Simulation summary

Ba₃ZrTi₂O₉ (barium zirconium titanium oxide) [#65], under an applied pressure of 6 GPa | vdW-DF3-opt1 | volume per atom: 13 Å³/atom
In₂AlP₃ (indium aluminum phosphide) [#12], +2.25% (001) biaxial strain | r²SCAN | volume per atom: 20 Å³/atom
Hf₅In₂N₃ (hafnium indium nitride) [#166] | vdW-DF2 | volume per atom: 17 Å³/atom
CdSnZn2O4 [P2/m] | r²SCAN | volume per atom: 12 Å³/atom
AlMo₅ intermetallic [#65], -1.5% (010) biaxial strain | PBEsol | volume per atom: 15 Å³/atom
TaNb₆ intermetallic [#139] | PET-MAD-S 1.6 (machine-learned potential) | volume per atom: 18 Å³/atom
CsSnI3 [Cmcm] | MACE-MPA-0 (machine-learned potential) | volume per atom: 48 Å³/atom; vs observed: CsSnI3 (Pnma): volume = 43.59 Å³/atom (300 K, diffraction)
W₃ZrS₇Te [#156], -1.6% (0001) biaxial strain | rev-vdW-DF2 | volume per atom: 19 Å³/atom
AuZn5 [P21/m] | PET-OMat-S (machine-learned potential) | volume per atom: 16 Å³/atom
ordered Ta₀.₅Nb₀.₅ [#123] | r2SCAN+SOC | volume per atom: 18 Å³/atom
khatyrkite (Al₂Cu), -2.4% (100) biaxial strain | r2SCAN+D3(BJ) | volume per atom: 14 Å³/atom; vs observed: unstrained Al2Cu (I4/mcm): volume = 14.96 Å³/atom (diffraction)
InGa₆P₇ (indium gallium phosphide) [#119] | PBEsol | volume per atom: 21 Å³/atom
VMo₅Si₂ (vanadium molybdenum silicide) [#115] | TM | volume per atom: 14 Å³/atom
CsCl-type FeAl, +1.6% (111) biaxial strain | EAM (force field) | volume per atom: 14 Å³/atom; vs observed: unstrained FeAl (Pm-3m): volume = 12.32 Å³/atom (diffraction)
Sr2GeO2Se2 [C2/m] | MACE-MPA-0 (machine-learned potential) | volume per atom: 21 Å³/atom
GeBi₂Te₄ [#119] | GFN1-xTB (tight binding) | volume per atom: 29 Å³/atom; vs observed: GeBi2Te4 (R-3m): volume = 29.61 Å³/atom (diffraction)
ordered Sc₀.₂Al₀.₄Ga₀.₄N [#119], -1% (001) biaxial strain | PBEsol | volume per atom: 11 Å³/atom
Be2Hf [P6/mmm] | HSE12s | volume per atom: 13 Å³/atom
Zr₆CrSb₂ (zirconium chromium antimonide) [#189], -1.5% uniaxial deformation along [11̄00] | HISS | volume per atom: 21 Å³/atom
Sc2FeIr [P4/mmm] | MACE-MPA-0 (machine-learned potential) | volume per atom: 16 Å³/atom
ordered SnCdSe₀.₅Te₁.₅ [#139] | PET-MAD-S 1.6 (machine-learned potential) | volume per atom: 29 Å³/atom
ordered Hf₀.₅Zr₀.₅C [#156] | SOGGA | volume per atom: 12 Å³/atom
AlPSiS [#156] | LDA | volume per atom: 21 Å³/atom
ordered Ag₂Cd₀.₅Hg₀.₅Br₄ [#38] | optB88-vdW | volume per atom: 31 Å³/atom